Computed values

* Cu2In4Ni (R-3m), (0001) in-plane biaxial strain of +2%: DFT-r2SCAN lattice constant a 4.310 Å, lattice constant c 25.53 Å, density 7.826 g/cm³, mean distance to the nearest neighbour 2.559 Å, shortest distance from Cu to its first shell of neighbours 2.387 Å, longest distance from Cu to its first shell of neighbours 2.808 Å
* AsCsZn (P4/nmm): DFT (LDA) (remark: without LO-TO splitting) highest zone-center phonon frequency 218 cm⁻¹
* Ca2CdTe3 (P-3m1): DFT (LDA) lowest optical phonon at the zone centre (negative if imaginary) 63.85 cm⁻¹
* Cd3Te5Zn2 (R3m), +3% strain along the [11-20] axis, no transverse cell relaxation: DFT-HSE06 mean distance to the nearest neighbour 2.759 Å, shortest distance from Te to its first shell of neighbours 2.676 Å, longest distance from Te to its first shell of neighbours 2.853 Å
* AgCaGaY (F-43m): M06-SX computed band gap 0.00 eV
* MgPd3Sc2 (P4/mmm), +3.6% [110] uniaxial strain: DFT-HSE06 lowest optical phonon at the zone centre (negative if imaginary) 73.44 cm⁻¹
* CsLiCdTe2 (I-4m2): DFT-HSE06 computed band gap 2.37 eV
* C3In2N6 (R32): PET-MAD-S 1.6 (machine-learned potential) formation energy -0.02 eV per atom
* Hf4Si4TaW3 (I-42m), (001) in-plane biaxial strain of -2.25%: WC (remark: doubtful) density of states within about 0.4 eV of the Fermi level 0.450 states/eV per atom
* AlInP2 (P3m1), biaxially strained by +3% in the (0001) plane, cell otherwise fixed: DFT-HSE06 computed band gap 2.10 eV [experimental value: Al0.5In0.5P (alloy, F-43m): smallest direct gap 2.69 eV (film, 5 K)]
* Br6MoNa2 (R-3), -1.5% [11-20] uniaxial strain: DFT (LDA) net magnetic moment 0.22 μB per atom
* AlGaInP4Sb (Pm): DFT-r2SCAN density 4.074 g/cm³, mean distance to the nearest neighbour 2.415 Å, lattice constant a 6.709 Å, lattice constant b 3.972 Å, lattice constant c 7.651 Å, β of the conventional cell 114.0 °
* Al3Ir4Ti (I4/mmm): PET-OMat-S (machine-learned potential) shear modulus (Hill average) 107.1 GPa, Young's modulus (Hill average) 277.2 GPa, elastic constant C11 350.5 GPa, elastic constant C12 161.6 GPa, elastic constant C13 173.4 GPa, elastic constant C33 309.1 GPa
* AlInSe3 (Cc): PET-MAD-S 1.6 (machine-learned potential) bulk modulus 27 GPa
* C15 TaV2, (111) in-plane biaxial strain of +1.6%: PET-MAD-S 1.6 (machine-learned potential) (remark: without LO-TO splitting) highest zone-center phonon frequency 308 cm⁻¹
* cubic perovskite BaMoO3 (Pm-3m), -1% [001] uniaxial strain: PBEsol+DMFT largest lasting moment of a d shell in the paramagnet 0.576 μB, largest instantaneous moment of a d shell 1.800 μB, mass enhancement of the quasiparticles 1.587
* Cd4PbS3Te2 (R3m), same cell size and shape as Cd4HgS3Te2: HISS+SOC computed band gap 1.10 eV
* AuIn2Pd (P-3m1): rSCAN density of states within about 0.2 eV of the Fermi level 0.412 states/eV per atom, mean Fermi velocity 9.463 10⁵ m/s
* BaF6Pb (R-3m), same cell size and shape as BaMoF6: WC (remark: without LO-TO splitting) highest zone-center phonon frequency 529 cm⁻¹
* AgBi2In2Pd (F222): DFT-PBEsol lowest optical phonon at the zone centre (negative if imaginary) 50.94 cm⁻¹
* AuCa2Co3 (R-3m): WC formation energy -0.09 eV per atom
* AsBa4BiO8 (Cmmm), +0.75% [100] uniaxial strain: r2SCAN+D3(BJ)+SOC energy relative to the unstrained cell 0.386 meV/atom, uniaxial stress, positive in tension 0.991 GPa
* KLi2As (R-3m): PET-OMAD-S+D3(BJ) (machine-learned potential) bulk modulus 23 GPa
* In6Ir (P4/mmm), at 4 gigapascals: WC+SOC (remark: doubtful) density of states within about 0.2 eV of the Fermi level 0.477 states/eV per atom
* Br6NO2P (C2/m): DFT (LDA) computed band gap 0.32 eV
* Co2Pt2CuAl (P4mm): LDA+SOC net magnetic moment 0.51 μB per atom
* Hf2SiS6 (P-31m): r2SCAN+D3(BJ) (remark: doubtful: two programs disagree under rev-vdW-DF2) lattice thermal conductivity along the c axis at 300 K 1.768 W/(m K)
* ZnN6 (P21/c), -1.5% uniaxial strain along [010]: rVV10 energy relative to the unstrained cell 0.228 meV/atom, uniaxial stress, positive in tension -0.357 GPa
* Al3GaIn2P4Sb2 (Cm): DFT-PBEsol longitudinal speed of sound in a polycrystal 5.084 km/s, transverse speed of sound in a polycrystal 2.806 km/s, elastic Debye temperature 320.0 K
* Cd2GeN4Si (I-4): MACE-MPA-0+D3(BJ) (machine-learned potential) bulk modulus 159 GPa
* Al4TiGeO10 (Amm2): DFT-PBEsol lowest optical phonon at the zone centre (negative if imaginary) 164.5 cm⁻¹, mean electronic relative permittivity 3.800, long-wavelength refractive index (mean over directions) 1.950
* Ga2SSe2 (Cm): r2SCAN+D3(BJ)-ATM formation energy -0.67 eV per atom